{"formula": "sillenite-type Bi₁₂TiO₂₀", "xc": "PBE+D3", "computed lowest direct bandgap [eV]": 2.74}
{"formula": "rock-salt CsH", "sg": "Fm-3m", "xc": "HSEsol", "a-axis lattice constant [angstrom]": 6.270, "observed": "a = 6.376 Å (rock salt, X-ray diffraction)"}
{"formula": "monoclinic RbAuI₃", "sg": "C2/m, monoclinic", "xc": "vdW-DF2", "volume [Å³ per atom]": 45.8, "observed": "volume = 40.85 Å³/atom (295 K, diffraction)"}
{"formula": "B2 nickel monoaluminide", "xc": "BLYP", "formation energy [eV/atom]": -0.64, "observed": "formation enthalpy = -117 kJ/mol"}
{"formula": "orthorhombic CsTmCdTe₃", "sg": "Cmcm, orthorhombic", "xc": "revPBE+D3", "formation energy [eV/atom]": -1.02}
{"formula": "cubic silicon diphosphate", "sg": "Pa3̄, cubic", "xc": "PBE", "remark": "the highest polar mode's", "transverse optical phonon frequency at the Γ point [cm^-1]": 1164}
{"formula": "sulvanite Cu3VS4", "sg": "P-43m", "xc": "LAK", "computed E_g [eV]": 1.24, "observed": "optical gap = 1.3 eV (at an unstated temperature, by infrared absorption)"}
{"formula": "CuV2S4", "sg": "Fd-3m", "xc": "HSEsol", "formation energy [eV/atom]": -1.05}
{"formula": "Mn3O4", "sg": "I41/amd", "xc": "HSE06", "computed lowest direct bandgap [eV]": 2.95}
{"formula": "orthorhombic iron disilicide", "xc": "RPBE", "magnetic moment per atom [μB per atom]": 0.00}
{"formula": "CaWO4", "sg": "I41/a", "xc": "r2SCAN+D4", "maximum Gamma-point phonon wavenumber with the LO-TO correction [cm^-1]": 926}
{"formula": "TiRh", "sg": "P4/mmm", "xc": "revPBE", "formation energy [eV/atom]": -0.73, "observed": "TiRh (phase not stated): formation enthalpy = -143 kJ/mol (calorimetry at 1400 K, high-temperature mixing calorimetry)"}
{"formula": "L21 Co₂MnGe", "xc": "r2SCAN0", "a-axis lattice constant [angstrom]": 5.913, "observed": "a = 5.749 Å (Heusler)"}
{"formula": "monoclinic Na₆Si₃OS₈", "sg": "P2₁/c, monoclinic", "xc": "LDA", "a-axis lattice constant [angstrom]": 6.645, "b-axis lattice constant [angstrom]": 14.074, "lattice constant c [angstrom]": 17.078, "lattice angle β [deg]": 112.73}
{"formula": "cubic BaB₆ (barium boride)", "sg": "Pm3̄m, cubic", "xc": "B3LYP", "volume [Å³ per atom]": 11.2, "observed": "volume = 11.11 Å³/atom (diffraction)"}
{"formula": "CsCl-type RhGa", "xc": "HSE06", "formation energy [eV/atom]": -0.90, "observed": "formation enthalpy = -146.4 kJ/mol (powder, high-temperature direct synthesis calorimetry)"}